Computed values

With PET-OMat-S+D3(BJ) (machine-learned potential), we obtain for MgCd3Zn2S6 [P3m1] (+2% (0001) biaxial strain) a strain energy per atom of 5.756 meV per atom and an average in-plane stress (tensile positive) of 2.000 GPa.
Calculations on LiHgP [F-43m] with DFT (LDA) yield an enthalpy of formation of -0.37 eV/atom.
Calculations on CrVAs2Cl2 [P-6m2] with rev-vdW-DF2 yield a cell volume per atom of 17.9 Å^3/atom.
With DFT-PBE, we obtain for PtFe5 [P4/mmm] a net spin moment of 2.28 μ_B/atom.
Calculations on Na2CoSnO4 [C2/m] ((001)-plane biaxial strain: +2%, cell clamped out of plane) with DFT-r2SCAN yield a net spin moment of 0.38 μ_B/atom.
With HSE06@PBE, we obtain for monoclinic WO3 [P2_1/c] (uniaxial [001] strain of +1.6%) (remark: doubtful: the cells may differ in a second way, such as a distortion that only some of them made, so their differences needn't come from the stated change) a calculated band-gap energy of 2.67 eV. In the lab, unstrained WO3 (monoclinic, P21/c) shows a band gap of 2.61 eV (powder, UV-vis diffuse reflectance).
With DFT-r2SCAN, we obtain for YHF [F-43m] (P = 12 GPa) a cell volume per atom of 11.8 Å^3/atom.
With DFT-PBE, we obtain for Pb2FeTaO6 [P4/mmm] (+2% (100) biaxial strain) a net spin moment of 0.42 μ_B/atom.
With GFN1-xTB (tight binding), we obtain for h-BN [P6_3/mmc] (P = 4.5 GPa) a cell volume per atom of 7.9 Å^3/atom. When BN (P63/mmc) at ambient pressure is measured, the volume is 9.04 Å³/atom (diffraction).
With DFT (LDA), we obtain for TiGeC2 [P63mc] (+0.8% biaxial strain in the (0001) plane) a lowest optical-branch frequency at the BZ center (negative for an imaginary mode) of 81.87 cm-1.
With PBE0, we obtain for InBN2 [P3m1] a calculated band-gap energy of 2.17 eV.
Calculations on InBPAs [R3m] with DFT-r2SCAN yield a cell volume per atom of 19.5 Å^3/atom.